{"compound": "chromium disilicide", "space_group": "P4/mmm", "method": "hybrid DFT (HSE06)", "remark": "not the ground state", "formation energy [eV per atom]": 0.0, "experiment": "CrSi2 (P6222): formation enthalpy = -23 kcal/mol (298 K)"}
{"compound": "Li2ZnSiS4", "space_group": "I-4", "method": "DFT (PBEsol)", "formation energy [eV per atom]": -1.0}
{"compound": "GaB2P2Sb", "space_group": "P3m1", "method": "hybrid DFT (HSE06)", "remark": "doubtful: it includes the strain energy of another functional's geometry", "formation energy [eV per atom]": 0.0}
{"compound": "ordered Sr0.5Ca0.5La2CSn", "space_group": "I4/mmm", "method": "BEEF-vdW", "remark": "doubtful: it includes the strain energy of another functional's geometry", "formation energy [eV per atom]": -0.5}
{"compound": "Ca2AgAuO4 (calcium silver gold oxide)", "space_group": "C2/m", "method": "DFT (r2SCAN)", "formation energy [eV per atom]": -1.8}
{"compound": "La6BiPSe4", "space_group": "C2/m", "method": "DFT (PBEsol)", "formation energy [eV per atom]": -1.8}
{"compound": "PdNb2S4Te2", "space_group": "C2/m", "method": "HSE06+D3(BJ)", "formation energy [eV per atom]": -0.9}
{"compound": "ordered Ga0.8Al0.2P0.8Sb0.2", "space_group": "Imm2", "method": "DFT (PBEsol)", "formation energy [eV per atom]": -0.3}
{"compound": "Ti2CO", "space_group": "P4/mmm", "method": "DFT (r2SCAN)", "formation energy [eV per atom]": -1.9}
{"compound": "YCu2Zn3", "space_group": "P6/mmm", "method": "hybrid DFT (HSE06)", "formation energy [eV per atom]": -0.3}
{"compound": "intermetallic Fe2CoGa", "space_group": "F-43m", "method": "PET-OMat-S (machine-learned potential)", "formation energy [eV per atom]": -0.1}
{"compound": "TiS2", "space_group": "Pca21", "method": "DFT (PBEsol)", "formation energy [eV per atom]": -1.2, "experiment": "TiS2 (P-3m1): formation enthalpy = -426.9 kJ/mol (powder, combustion calorimetry)"}
{"compound": "ordered Mg0.5Cd0.5SiP2", "space_group": "I-4", "method": "DFT (r2SCAN)", "formation energy [eV per atom]": -0.4}
{"compound": "AuMnSb (gold manganese antimonide)", "space_group": "P4/nmm", "method": "hybrid DFT (HSE06)", "remark": "not the ground state; doubtful", "formation energy [eV per atom]": 0.0}
{"compound": "ordered BeZn0.5Cd0.5Se2", "space_group": "Pm", "method": "r2SCAN+D3(BJ)-ATM", "formation energy [eV per atom]": -0.8}
{"compound": "Hf4BN3", "space_group": "Pm-3m", "method": "DFT (PBEsol)", "formation energy [eV per atom]": -1.7}
{"compound": "In2AsSb", "space_group": "R3m", "method": "DFT (PBEsol)", "formation energy [eV per atom]": -0.1}
{"compound": "Ga3Al2BAs6", "space_group": "P3m1", "method": "DFT (r2SCAN)", "formation energy [eV per atom]": -0.3}
{"compound": "intermetallic Ti4Mo", "space_group": "I4/m", "method": "hybrid DFT (HSE06)", "formation energy [eV per atom]": 0.0}
{"compound": "NiAu3Al8", "space_group": "Pm-3m", "method": "PET-OMat-S (machine-learned potential)", "formation energy [eV per atom]": -0.5}
{"compound": "Al6Si5 (aluminum silicide)", "space_group": "R-3c", "method": "DFT (r2SCAN)", "formation energy [eV per atom]": 0.1}
{"compound": "intermetallic LaAg2ZnIn", "space_group": "Cmcm", "method": "DFT (r2SCAN)", "formation energy [eV per atom]": -0.3}
{"compound": "intermetallic PdRh2Pt", "space_group": "I-4m2", "method": "TM", "formation energy [eV per atom]": 0.0}
{"compound": "Zr2Te (zirconium telluride)", "space_group": "P-3m1", "method": "vdW-DF-cx", "formation energy [eV per atom]": -0.5}